Computed values

r²SCAN+D3(BJ) run on benzene (Pbca), +2.25% isotropic strain within the (010) plane finished: longest distance from H to its first shell of neighbours = 1.084 Å, strain normal to the (010) plane = -2.162 %
PBEsol run on ordered Mg₀.₅Hg₀.₅GeP₂ (I-4) finished: hole mass (harmonic mean over directions) = 0.230 m_e, shear modulus (Hill average) = 34.04 GPa, Young's modulus (Hill average) = 88.21 GPa, elastic constant C11 = 105.9 GPa, elastic constant C12 = 56.91 GPa
HSE12s run on CsNa2P (R3m) finished: calculated smallest direct gap = 0.634 eV
LDA run on IrNiGe₂Si₂ (R-3m) finished: calculated band gap = 0.00 eV
LDA (VWN)+SOC run on Pt-In compound PtIn₂ (I4/mcm), constrained to the RhIn₂ lattice finished: density of states within about 0.4 eV of the Fermi level = 0.441 states/eV per atom
r2SCAN run on sodium calcium cobalt hydride NaCaCoH₆ (F-43m) finished: formation energy = -0.49 eV per atom
r2SCAN run on Ti-Rh compound TiRh (P4/mmm), -2% isotropic strain within the (001) plane finished: strain normal to the (001) plane = 2.205 %
PET-OMat-S (machine-learned potential) run on ordered Cs₀.₅K₀.₅ZnSb (P-3m1) finished: shear modulus (Hill average) = 17.09 GPa, Young's modulus (Hill average) = 41.00 GPa, elastic constant C11 = 70.15 GPa, elastic constant C12 = 16.95 GPa, elastic constant C13 = 4.37 GPa, elastic constant C33 = 32.11 GPa
PBEsol run on Pd-Au-Cu-Sn compound Pd₆AuCu₂Sn₃ (Pmmm), -2.25% isotropic strain within the (010) plane finished: volume = 15.3 Å³ per atom
LDA run on strontium magnesium zinc silicide SrMgZnSi₂ (P4₂/mmc) finished: volume = 19.6 Å³ per atom
vdW-DF3-opt1 run on Ca-Li-Ga-Al compound Ca₂LiGa₃Al₄ (P-4m2) finished: calculated band gap = 0.00 eV
r²SCAN+D3(BJ) run on HfSTe (Aem2), strained +6.75% in shear between [001] and [010] finished: density of states within about 0.2 eV of the Fermi level = 0.169 states/eV per atom, energy relative to the unstrained cell = 16.46 meV/atom, shear stress = 2.883 GPa
mBJ run on CSe2 (Pa-3), at 3 GPa (remark: doubtful) finished: electron effective mass = 1.83 electron masses
HSE06 run on Y-Ni-Ag compound Y₃Ni₂Ag₃ (P-62m), +2% isotropic strain within the (0001) plane (remark: doubtful: the average over energy may be far from the value at the Fermi level itself, and can even change the other way) finished: density of states within about 0.2 eV of the Fermi level = 0.574 states/eV per atom
r²SCAN+D3(BJ) run on C3H3FN2O3 (P21/m) finished: volume = 10.5 Å³ per atom
DD-PBE0 run on C₁₈H₈N₄O₂ (C2/m), uniaxial strain ε = -2% along [100] finished: calculated smallest direct gap = 3.627 eV
SOGGA run on Pd-Fe-Co compound Pd₂FeCo (Imm2) finished: calculated band gap = 0.00 eV
HSE06 run on Pb3GeSe4 (R-3m), on the lattice of Pb3SnSe4 finished: mean distance to the nearest neighbour = 3.044 Å, mean distance from the Ge site to its 6 nearest neighbours = 2.932 Å
HSE06 run on CaAlCl5 (C2/c) (remark: doubtful: it includes the strain energy of another functional's geometry) finished: formation energy = -1.95 eV per atom
TASK run on Zr-Cr-Al compound ZrCrAl₆ (P4/mmm) finished: density of states within about 0.2 eV of the Fermi level = 0.286 states/eV per atom, spin polarisation near the Fermi level = -32.99 %, largest spin moment on one atom = 3.252 μB
PBEsol run on Fe-Pd compound Fe₂Pd₇ (Fmmm), FM ordering finished: density of states within about 0.4 eV of the Fermi level = 0.867 states/eV per atom, spin polarisation near the Fermi level = -38.90 %, largest spin moment on one atom = 3.158 μB
LDA run on Zn3Hg5Se4Te4 (P3m1), Cm order with 50% unlike pairs (remark: doubtful: it includes the strain energy of another functional's geometry) finished: energy relative to the Cm order with 58% unlike pairs = -9.385 meV/atom
rVV10 run on C₇H₇NO₂Te₄ (P2₁/c) finished: lowest optical phonon at the zone centre (negative if imaginary) = 12.00 cm⁻¹
HSE06 run on Mo-Co-Rh compound Mo₂Co₅Rh (Amm2), +3% isotropic strain within the (010) plane finished: magnetic moment = 1.02 μB per atom
HSE06 run on monoclinic AgCNS finished: calculated band gap = 3.53 eV; vs lab value: AgCNS (C2/c): band gap 3.4 eV (powder, nanostructure, diffuse reflectance)
r²SCAN+rVV10 run on CuN3 (I41/amd) finished: volume = 11.2 Å³ per atom
GW (G0W0 from r²SCAN) run on rubidium indium bismuth iodide Rb₂InBiI₆ (Fm-3m) finished: calculated smallest direct gap = 1.121 eV, median energy of the optical transitions = 3.023 eV
PET-OMAD-S (machine-learned potential) run on Mg10N4SeS3 (P1) finished: lowest optical phonon at the zone centre (negative if imaginary) = 93.73 cm⁻¹
r2SCAN run on ruthenium cobalt silicide Ru₂Co₃Si₁₀ (R-3m), at a pressure of 5 GPa finished: volume = 13.1 Å³ per atom
r2SCAN run on ordered AgIn₀.₅Ga₀.₅O₂ (P-31m) (remark: doubtful) finished: hole mass (harmonic mean over directions) = 2.090 m_e
MACE-MPA-0 (machine-learned potential) run on barium ruthenium oxide Ba₂Ru₃O₈ (C2/m), -2.4% isotropic strain within the (001) plane finished: volume = 15.2 Å³ per atom
LDA run on MgSbTe₂Cl (C2/m) finished: volume = 28.8 Å³ per atom